Computed values

Ta3W4Mo (P4/mmm, No. 123), Zr substituting for Ta (ZrTa) (site 2 of 2), 1/12 substitution
functional: r2SCAN meta-GGA
cell length a: 3.211 Å
unit-cell edge length c: 12.89 Å
average distance from the impurity site to the 8 nearest atoms: 2.824 Å
ΔV/V (per-atom volumes): 0.585 %

double perovskite MgLa2TiO6
functional: r2SCAN meta-GGA
cell length a: 5.558 Å
b-axis lattice constant: 5.588 Å
unit-cell edge length c: 9.624 Å
observed: a = 5.564 Å (powder XRD, on the paper's own axes)